Simulation summary

Compound & Symmetry & Theory & Remark & Result & expt. \\
\hline
reedmergnerite (NaSi3BO8) & - & r2SCAN+rVV10, Reuss's bound, as under hydrostatic pressure & - & bulk modulus 74 GPa & bulk modulus = 69.8 GPa (triclinic feldspar, B ordered in T1o, single crystal, 300 K, high-pressure single-crystal X-ray diffraction) \\
orthorhombic TiOCl (titanium(III) oxide chloride) & Pmmn, #59 & r2SCAN & - & elastic constant C33 15.6 GPa; elastic constant C44 6.0 GPa; elastic constant C66 48.3 GPa & - \\
EuCd2P2 & P-3m1 & r2SCAN & - & net magnetic moment 1.40 μB per atom & saturation moment per atom = 1.38 μB (trigonal CaAl2Si2-type, 1.8 K, magnetometry) \\
L21-AlTiNi2 & - & vdW-DF-cx & - & net magnetic moment 0.00 μB per atom & - \\
elpasolite caesium silver antimony chloride & - & PBE & - & lattice constant a 10.844 Å & a = 10.664 Å (single crystal, 213 K, single-crystal X-ray diffraction) \\
zircon-type erbium vanadate & - & HSE06+D3 & - & lattice constant a 7.010 Å; lattice constant c 6.188 Å & a = 7.1, c = 6.279 Å (zircon) \\
tetragonal YB4 (yttrium tetraboride) & P4/mbm, #127 & PET-MAD (a learned potential that was trained on r2SCAN), at its own relaxed structure and not DFT's & - & formation energy -0.68 eV per atom & formation enthalpy = -261.7 kJ/mol (UB4 type, 298 K, reaction calorimetry with Pt) \\
spinel Cr2ZnSe4 & - & r2SCAN+D3 & D3 may have made this false & formation energy -0.90 eV per atom & - \\